r2SCAN meta-GGA predicts that KAu2As4 [I4/mmm] has an atomic volume of 25.9 Å^3/atom.
r2SCAN meta-GGA gives SrRu2GeSi [Fdd2] an atomic volume of 19.9 Å^3/atom.
DFT (PBE) gives Ba2MnAs2 [Ibam] an atomic volume of 30.8 Å^3/atom.
r2SCAN+rVV10 gives LuSBr [P4/nmm, No. 129] an atomic volume of 26.8 Å^3/atom.
DFT (PBE) predicts that Cs2PdO2 [Cmcm] has an atomic volume of 25.6 Å^3/atom.
r2SCAN meta-GGA gives RbBaSrCd6 [Imm2, No. 44] an atomic volume of 31.4 Å^3/atom.
DFT (PBE) predicts that BiSbO3 [R3m, No. 160] has an atomic volume of 18.9 Å^3/atom.
r2SCAN+U predicts that Cs3FeO5 [I4/mcm] has an atomic volume of 21.7 Å^3/atom.
HSEsol predicts that CaZn2P2 [P-3m1, No. 164] has an atomic volume of 18.7 Å^3/atom. In the lab, CaZn2P2 (P-3m1) shows a volume of 19.31 Å³/atom (diffraction).
r2SCAN+rVV10 predicts that ordered K0.5Na1.5O [R-3m, No. 166] has an atomic volume of 15.9 Å^3/atom.
HSE06 hybrid DFT predicts that RbLuW2O8 [R-3, No. 148] has an atomic volume of 20.4 Å^3/atom.
r2SCAN meta-GGA predicts that K2Pd3Se4S2 [C2/m, No. 12] has an atomic volume of 23.5 Å^3/atom.
r2SCAN meta-GGA predicts that Lu3CuZn2In3H [P-6, No. 174] (no spin) has an atomic volume of 18.5 Å^3/atom.
optB86b-vdW predicts that β-SnS [Cmcm] has an atomic volume of 23.9 Å^3/atom. When SnS (Pnma) is measured, the volume is 24.19 Å³/atom (diffraction).
r2SCAN meta-GGA gives CdFeO3 [Cm, No. 8] an atomic volume of 10.5 Å^3/atom.
HSE06 hybrid DFT gives Li5TaS4Cl2 [Amm2, No. 38] an atomic volume of 19.9 Å^3/atom.
r2SCAN meta-GGA gives Na3GdBr6 [R-3, No. 148] an atomic volume of 31.7 Å^3/atom.
r2SCAN meta-GGA predicts that Al5C3N [R-3m, No. 166] (no spin) has an atomic volume of 11.3 Å^3/atom. When Al5C3N (P63mc) is measured, the volume is 11.22 Å³/atom (diffraction).
r2SCAN meta-GGA gives Pt3Pb2Se2 [R-3m, No. 166] an atomic volume of 22.6 Å^3/atom.
r2SCAN+U predicts that Fe4V3O12 [P1] has an atomic volume of 10.5 Å^3/atom.
r2SCAN meta-GGA predicts that NaAgBa2O4 [P4/mmm] has an atomic volume of 16.7 Å^3/atom.
r2SCAN+U gives Cs2KFeF6 [P4/mmm, No. 123] an atomic volume of 18.8 Å^3/atom.
r2SCAN+U gives Cs2Co2O5 [Cm, No. 8] an atomic volume of 22.6 Å^3/atom.
r2SCAN meta-GGA predicts that LiCa2P [P6_3/mmc, No. 194] has an atomic volume of 26.2 Å^3/atom.